Simulation summary

Task: estimate the HSE06 result for CuAl₃As₂S₂ (P-4m2, no. 115).
Answer: calculated energy band gap 2.3 eV

Q: What does HSE06 give for GaAl₂N₃ (P-3m1, no. 164)?
A: The calculated energy band gap is 4.3 eV.
In the lab, GaAl2N3 (alloy, P63mc) shows a band gap of 4.87 eV (film, optical transmittance and reflectance).

Q: What does B3PW91 give for ZnO (P3m1, no. 156)?
A: The calculated energy band gap is 2.7 eV.
Experimentally, ZnO (P63mc) has a band gap of 3.2 eV (bulk).

Task: estimate the LDA result for VClBr₃ (Pmn2₁, no. 31).
Answer: calculated energy band gap 0.0 eV

Q: What does PBEsol+D3(BJ) give for NiAs-type BaO (P63/mmc)?
A: The calculated energy band gap is 2.3 eV.
Experimentally, BaO (NaCl structure, Fm-3m) has a band gap of 3.98 eV (2 K, direct, at X).

Task: estimate the r²SCAN result for Cd₄ZnS₄Se (R3m, no. 160) (biaxially strained by +3.6% in the (0001) plane).
Answer: calculated energy band gap 1.3 eV

Task: estimate the r²SCAN result for Ag₂Te (P2₁2₁2₁, no. 19).
Answer: calculated energy band gap 0.2 eV
In the lab, Ag2Te (P21/c) shows a band gap of 0.05 eV.

Q: What does LDA give for Zr2NiSi2 (Immm)?
A: The calculated energy band gap is 0.0 eV.

Task: estimate the r²SCAN result for Ba₂H₃Br (P-3m1, no. 164).
Answer: calculated energy band gap 2.7 eV

Q: What does r²SCAN+rVV10 give for V₂SSeTe₂ (R3m, no. 160) (in the Zr₂SSeTe₂ lattice)?
A: The calculated energy band gap is 0.0 eV.

Task: estimate the sX-LDA result for Mg₂GeO₄ (Imma, no. 74).
Answer: calculated energy band gap 4.7 eV
Experimentally, Mg2GeO4 (spinel, Fd-3m) has an optical gap of 5.1 eV (film, spectroscopic ellipsometry).

Q: What does PBE0-1/3 give for HfMoWO₈ (P3m1, no. 156)?
A: The calculated energy band gap is 6.6 eV.

Task: estimate the HISS+SOC result for Cs₂Li₄PSb (Pmm2, no. 25).
Answer: calculated energy band gap 1.4 eV

Task: estimate the DSH result for ZnZrO₃ (R-3, no. 148).
Answer: calculated energy band gap 6.7 eV

Q: What does LC-ωPBE give for Ga₄GeSb₂Te (I-42m, no. 121)?
A: The calculated energy band gap is 4.8 eV.

Q: What does HSE06 give for ordered HgS₀.₅Te₀.₅ (P-4m2, no. 115) (biaxially strained by +3% in the (001) plane)?
A: The calculated energy band gap is 0.0 eV.

Task: estimate the HSE06 result for LiNbO3-type ZnSnO3 (R3c) (+3% biaxial strain in the (11-20) plane, other dimensions held).
Answer: calculated energy band gap 2.6 eV
In experiments on unstrained ZnSnO3 (R3c), the band gap is 3.4 eV.

Task: estimate the HSE06 result for VTa₃CN₃ (P3m1, no. 156).
Answer: calculated energy band gap 0.0 eV

Task: estimate the revPBE0 result for P (Amm2) (+2% biaxial strain in the (001) plane).
Answer: calculated energy band gap 2.4 eV
In the lab, unstrained P (bulk phosphorene (black phosphorus)) shows a band gap of 0.3 eV (298 K, bulk).

Task: estimate the DD-r²SCANH result for Sr₂SiGeO₆ (Fm-3m, no. 225).
Answer: calculated energy band gap 4.5 eV

Q: What does TM give for YTiC (P4/nmm, no. 129)?
A: The calculated energy band gap is 0.0 eV.

Task: estimate the DD-RSH-CAM result for Sr3WO6 (C2/m).
Answer: calculated energy band gap 5.9 eV

Q: What does HISS give for CuPt-type PtAg?
A: The calculated energy band gap is 0.0 eV.

Q: What does HSE06 give for CaZr₂Ni₂ (I4/mmm, no. 139) (in the CaZr₂Ir₂ lattice)?
A: The calculated energy band gap is 0.0 eV.